Q: What does TASK give for ZnGa₂SnO₆ (R3, no. 146)?
A: The directional harmonic mean hole mass ⟨1/mh*⟩⁻¹ is 1.984 m_0 and the median optical transition energy is 11.55 eV.

Q: What does HSE06 give for Mn4Co3Ni (P4/mmm) (remark: doubtful: it includes the strain energy of another functional's geometry)?
A: The formation energy per atom is -0.01 eV per atom.

Task: estimate the r2SCAN result for Nb₄Mo₃Ni₂ (P3̄m1, no. 164) (-0.75% uniaxial strain parallel to [11̄00]).
Answer: length of lattice vector a 4.411 angstrom, cell parameter along the c axis 8.313 angstrom, mass density 9.160 g/cm3, mean nearest-neighbour distance 2.643 angstrom, distance from niobium to the closest atom in its first coordination shell 2.638 angstrom and d_max from Nb to its first coordination shell 3.198 angstrom

Task: estimate the optPBE-vdW result for C6H20Cl2N2O10 (C2/c) (at 6 GPa).
Answer: theoretical direct gap Eg,dir 6.161 eV

In the lab, MnBr2 (P-3m1) shows a band gap of 5.1 eV (film, 2 layers, 1.7 K, scanning tunnelling spectroscopy).
Q: What does LDA give for MnBr2 (C2/m)?
A: The theoretical electronic band gap is 1.61 eV.

When NiSi (Pnma) is measured, the refractive index is 2.039 (at 400 nm, polycrystalline film).
Q: What does LDA give for NiSi (Pmmn, no. 59) (under +3.38% shear between [001] and [010])?
A: The reflectance at 589 nm is 52.74 %, the optical constant n at 589 nm is 3.437, the extinction coefficient at 589 nm is 3.067, the optical constant n at 193 nm is 1.751 and the extinction coefficient at 193 nm is 2.740.

Q: What does MACE-MPA-0 (machine-learned potential) give for Mg₆NAsBi₂ (Fm3̄m, no. 225)?
A: The volume is 21.3 A^3/atom.

Task: estimate the PBEsol result for RuCoCuAl (P4mm, no. 99) (under +4.5% shear between [001] and [110]).
Answer: theoretical electronic band gap 0.00 eV

Q: What does HSE06 give for Ti₄PtNiAl₆ (Imm2, no. 44) (ε_biax = +1% in the (001) plane)?
A: The volume is 15.2 A^3/atom.

Q: What does PBEsol give for ordered Hf₀.₅Zr₀.₅Mn₂ (F4̄3m, no. 216) (++−− spin pattern)?
A: The N(E) within ~0.2 eV of EF is 1.712 states/eV per atom and the ΔE vs. the calculation with initially parallel spins is 23.06 meV per Mn atom.

Task: estimate the HSE06+D3(BJ) result for C₅₀H₄₈N₆S₂ (P1̄, no. 2).
Answer: theoretical direct gap Eg,dir 1.428 eV

Q: What does PBEsol give for RuP (Pnma, no. 62) (under 12 GPa)?
A: The reflectance at 589 nm is 46.36 %, the optical constant n at 589 nm is 4.034, the extinction coefficient at 589 nm is 2.177, the optical constant n at 193 nm is 2.687 and the extinction coefficient at 193 nm is 2.676.

Q: What does r²SCAN+rVV10 give for C₁₄H₁₂CoN₂O₁₀ (P1̄, no. 2) (under 4 GPa) (remark: doubtful)?
A: The net magnetic moment μ is 0.08 μB per atom.

Experiment gives unstrained Ta2O5 (phase not stated) a band gap of 4.0 eV (approximate).
Task: estimate the evGW@r²SCAN result for Ta2O5 (C2/m) (+2.4% uniaxial strain along [001], other dimensions held).
Answer: theoretical electronic band gap 6.02 eV

Task: estimate the r2SCAN result for TaGe₂ (Pnma, no. 62) (+0.5% uniaxial strain parallel to [100]).
Answer: N(E) within ~0.4 eV of EF 0.429 states/eV per atom, energy relative to the unstrained structure 0.258 meV per atom and longitudinal stress in uniaxial tension (+) or compression (−) 1.119 GPa

Q: What does r2SCAN give for La₂YAlO₆ (I4/m, no. 87) (remark: doubtful)?
A: The directional harmonic mean hole mass ⟨1/mh*⟩⁻¹ is 2.077 m_0.